Simulation summary

1. CaHf3Se6Cl2 (space group R-3m): DFT-r2SCAN V/N 27.2 Å³/atom
2. Li2W2O7 (space group C2/m): DFT-PBE V/N 23.6 Å³/atom; vs lab value: Li2W2O7 (P-1): volume = 12.26 Å³/atom (diffraction)
3. Cu2MnO3 (space group Cmc21, orthorhombic): DFT-r2SCAN V/N 11.5 Å³/atom
4. Y2GeIBr (space group P3m1, trigonal): DFT-PBE V/N 34.1 Å³/atom
5. K5AgAs2 (space group P63/mmc, hexagonal): r2SCAN+rVV10 V/N 34.0 Å³/atom
6. W2O3Cl4 (space group C2/m): r2SCAN+rVV10 V/N 19.9 Å³/atom
7. BaHo2NiO5 (space group Immm, orthorhombic): DFT-HSE06 V/N 13.4 Å³/atom; vs lab value: volume = 13.48 Å³/atom (diffraction)
8. BaCo3V2O8(OH)2 (space group R-3m, rhombohedral): r2SCAN+U V/N 11.8 Å³/atom; vs lab value: volume = 11.82 Å³/atom (298 K, diffraction)